At the DFT (r2SCAN) level, W2Mo2SeTe7 [Pm] (+2% biaxial strain in the (001) plane, other dimensions held) shows a density of states within about 0.4 eV of the Fermi energy of 0.292 states/eV per atom. At the SCAN level, Sn8C7Ge [P3m1] (remark: doubtful) shows a density of states within about 0.4 eV of the Fermi energy of 0.143 states/eV per atom. According to DFT (PBEsol), VSi3C4 [P3m1] (on the lattice of TaSi3C4) has a density of states within about 0.4 eV of the Fermi energy of 0.220 states/eV per atom. At the DFT (PBEsol) level, Si3P4 [Fd-3m] (remark: doubtful) shows a density of states within about 0.4 eV of the Fermi energy of 0.342 states/eV per atom. At the DFT-LDA level, Pb6C5Ge [P3m1] (remark: doubtful: this method may have relaxed the cell to another structure than the given one) shows a density of states within about 0.4 eV of the Fermi energy of 0.289 states/eV per atom. At the DFT (PBEsol) level, C14 ErMg2 shows a density of states within about 0.4 eV of the Fermi energy of 2.351 states/eV per atom, a spin polarisation in the vicinity of the Fermi level of -65.97 % and a max. atomic spin moment m_s of 2.424 μB. Experiment gives it an ordered moment of 7.6 μB (for Er, 3.7 K, neutron powder diffraction). At the DFT-LDA level, ZnMnTe2 [Pmmm] (+2.25% biaxial strain in the (010) plane) shows a density of states within about 0.4 eV of the Fermi energy of 0.409 states/eV per atom, a max. atomic spin moment m_s of 3.748 μB, a ΔE vs. the undeformed cell of 7.529 meV atom⁻¹ and an avg. in-plane stress (+ = tension) of 2.430 GPa. According to LAK, Rh5B4 [P63/mmc] (remark: doubtful) has a density of states within about 0.4 eV of the Fermi energy of 0.311 states/eV per atom. According to DFT (PBE), Ta3AlC2 MAX phase (+3.6% biaxial strain in the (0001) plane, other dimensions held) has a density of states within about 0.4 eV of the Fermi energy of 0.299 states/eV per atom. At the rev-vdW-DF2 level, PbTiCSn [P3m1] (at 4 GPa) shows a density of states within about 0.4 eV of the Fermi energy of 0.581 states/eV per atom. According to DFT (PBEsol), CrPd3Co2O6 [C2/m] (-0.75% biaxial strain in the (001) plane) has a density of states within about 0.4 eV of the Fermi energy of 0.382 states/eV per atom, a spin polarisation in the vicinity of the Fermi level of 18.62 %, a max. atomic spin moment m_s of 2.143 μB, a ΔE vs. the undeformed cell of 1.258 meV atom⁻¹ and an avg. in-plane stress (+ = tension) of -2.618 GPa. At the rev-vdW-DF2 level, TaC [P3m1] (at 8 GPa) shows a density of states within about 0.4 eV of the Fermi energy of 0.395 states/eV per atom. At the BLYP level, MnFe2Pt2Co7 [Pmm2] (+4.5% shear strain between [100] and [010]) shows a density of states within about 0.4 eV of the Fermi energy of 1.157 states/eV per atom, a spin polarisation in the vicinity of the Fermi level of -44.47 % and a max. atomic spin moment m_s of 3.295 μB. At the DFT (PBE) level, WGe2SiO8 [Immm] shows a density of states within about 0.4 eV of the Fermi energy of 0.228 states/eV per atom. At the PW91 level, HfSn3Se8 [Pm-3m] (at 8 GPa) shows a density of states within about 0.4 eV of the Fermi energy of 0.659 states/eV per atom. At the DFT (PBEsol) level, chromium dihydride [I4/mmm] shows a density of states within about 0.4 eV of the Fermi energy of 0.493 states/eV per atom and a max. atomic spin moment m_s of 0.980 μB.